Computed values

CuNiRuNb (space group Pmmm, No. 47) by PBEsol (remark: without LO-TO splitting) -> highest-frequency Γ mode without LO–TO splitting 258 cm⁻¹
B19 PtV, ε_[001] = +3%, uniaxial by HSE06 (remark: without LO-TO splitting) -> highest-frequency Γ mode without LO–TO splitting 234 cm⁻¹
NbSrSbO6 (space group Cm, No. 8) by r²SCAN (remark: without LO-TO splitting) -> highest-frequency Γ mode without LO–TO splitting 847 cm⁻¹
Al4InAsSb4 (space group R3m, No. 160), ε_[11-20] = -0.75%, uniaxial by r²SCAN (remark: without LO-TO splitting) -> highest-frequency Γ mode without LO–TO splitting 355 cm⁻¹
InRhHf4 (space group P4/mmm, No. 123), -1.2% (001) biaxial strain by PET-OMAD-S (machine-learned potential) (remark: without LO-TO splitting) -> highest-frequency Γ mode without LO–TO splitting 156 cm⁻¹
In2AlMg (space group I-4m2, No. 119), +1.5% (001) biaxial strain by r²SCAN (remark: without LO-TO splitting) -> highest-frequency Γ mode without LO–TO splitting 196 cm⁻¹
IrCrTa2 (space group P4/mmm, No. 123), -3.6% (001) biaxial strain by PBEsol (remark: without LO-TO splitting) -> highest-frequency Γ mode without LO–TO splitting 277 cm⁻¹
HfTiC2 (space group R-3m, No. 166), constrained to the TiVC2 lattice by MACE-MPA-0 (machine-learned potential) (remark: without LO-TO splitting) -> highest-frequency Γ mode without LO–TO splitting 851 cm⁻¹
In3Pd2 (space group P-3m1, No. 164) by r²SCAN (remark: without LO-TO splitting) -> highest-frequency Γ mode without LO–TO splitting 175 cm⁻¹
AuCsSe3 (space group C2/c, No. 15), shear strain of +1.2% between the [001] and [010] directions by PBEsol (remark: without LO-TO splitting) -> highest-frequency Γ mode without LO–TO splitting 236 cm⁻¹; vs experiment: unstrained AuCsSe3 (C2/c): highest zone-centre phonon = 243 cm⁻¹ (powder, far-IR absorption)
Ag2MgBaSi (space group I-4m2, No. 119), constrained to the BaMgAg2Al lattice by PBEsol (remark: without LO-TO splitting) -> highest-frequency Γ mode without LO–TO splitting 216 cm⁻¹
AgAu (space group Pmma), on the lattice of PdAu by PBEsol (remark: without LO-TO splitting) -> highest-frequency Γ mode without LO–TO splitting 198 cm⁻¹